SrMgAgZn (space group R3m), (11-20) slab, 9.3 Å film by DFT-PBEsol → density of states N(E) averaged over approximately EF ± 0.2 eV 0.711 states/eV per atom
Ni5Ga2Sb (space group I4/mmm) by r2SCAN+rVV10 (remark: doubtful: the average over energy may be far from the value at the Fermi level itself, and can even change the other way) → density of states N(E) averaged over approximately EF ± 0.2 eV 0.516 states/eV per atom
Y2Rh2Zn (space group Immm), (010) surface, 11.6 Å film by optB86b-vdW → density of states N(E) averaged over approximately EF ± 0.2 eV 0.574 states/eV per atom
Sc4Co2Au, (0001) film, about 14 Å thick (on the ordered crystal's own axes) by WC → density of states N(E) averaged over approximately EF ± 0.2 eV 0.664 states/eV per atom
Ti2MoCu (space group P4/mmm) by vdW-DF2 → density of states N(E) averaged over approximately EF ± 0.2 eV 0.985 states/eV per atom, average vF 3.126 10⁵ m/s
PdCu4Zn5 (space group P4/mmm), (110) surface, 8.3 Å film by r2SCAN+D3(BJ) (remark: doubtful) → density of states N(E) averaged over approximately EF ± 0.2 eV 0.408 states/eV per atom
Ti4WCo3 (space group P4/mmm), (110) slab, 6.4 Å film by DFT-HSE06 → density of states N(E) averaged over approximately EF ± 0.2 eV 0.613 states/eV per atom
Y5Sc4In4 (space group I4/m), (101) slab, 13.2 Å film by DFT (LDA) → density of states N(E) averaged over approximately EF ± 0.2 eV 1.278 states/eV per atom
NbW2Mo4 (space group Fmmm), (100) slab, 7.9 Å film by r2SCAN+SOC → density of states N(E) averaged over approximately EF ± 0.2 eV 0.847 states/eV per atom
SrNbO3 (space group R-3c) by DFT-HSE06 → density of states N(E) averaged over approximately EF ± 0.2 eV 0.233 states/eV per atom
Y4Al2O (space group I4/mmm), (100) slab, 4.5 Å film by DFT-r2SCAN → density of states N(E) averaged over approximately EF ± 0.2 eV 0.736 states/eV per atom
NiFe (space group I4_1/amd) by DFT-PBEsol → density of states N(E) averaged over approximately EF ± 0.2 eV 1.005 states/eV per atom, average vF 2.711 10⁵ m/s, degree of spin polarisation around EF -66.24 %, largest on-site spin moment 2.593 Bohr magnetons [measured: NiFe (alloy, Fm-3m): ordered moment 2.6 μB (for Fe, neutron diffuse scattering)]
Nb8Ir (space group I4/mmm) by DFT-HSE06 → density of states N(E) averaged over approximately EF ± 0.2 eV 0.703 states/eV per atom
ScZrAl (space group I4mm), (100) slab, 11.0 Å film by HISS → density of states N(E) averaged over approximately EF ± 0.2 eV 0.723 states/eV per atom
Ba3LaO4 (space group C2/m), (010) surface, 3.8 Å film by DFT-HSE06 → density of states N(E) averaged over approximately EF ± 0.2 eV 0.345 states/eV per atom
Ca5ZnIn4, (110) thin film, about 8 Å thick by DFT-PBEsol → density of states N(E) averaged over approximately EF ± 0.2 eV 0.748 states/eV per atom